Simulation summary

| crystal | symmetry | system | theory | theoretical energy gap [eV] | experiment |
|---|---|---|---|---|---|
| orthorhombic Ge2 Hf1 Si2 Ti1 (110) | F222 | d_slab = 10.7 Å | r2SCAN+rVV10 | 0.00 | - |
| hexagonal B1 N1 | P-6m2 | sheet, thickness of 3 layers | HSE03 | 5.48 | B1 N1 (P-6m2): optical gap 5.83 eV (film, 1 layer, UV-vis absorption) |
| Ga4PAs2Sb | Pm | - | DFT-PBE | 0.00 | - |
| orthorhombic gallium aluminum arsenide Ga2AlAs3 (100) | Imm2 | d_slab = 4.0 Å | HSE06@PBE | 2.45 | - |
| orthorhombic Bi1 O4 S1 Se1 Y3 | Amm2 | - | HSEsol | 2.88 | - |
| intermetallic TaNb | - | (010) film, around 14 Å thick, {110} surface in the parent cubic setting, substitutional Ti on the outermost Nb sites | DFT-PBE | 0.00 | - |
| rhombohedral Al4 As4 Ga1 Sb1 (11-20) | R3m | d_slab = 6.2 Å | optB88-vdW | 0.30 | - |
| tetragonal zirconium vanadium carbide ZrVC2 (110) | P4/mmm | d_slab = 4.4 Å | DFT-PBEsol | 0.00 | - |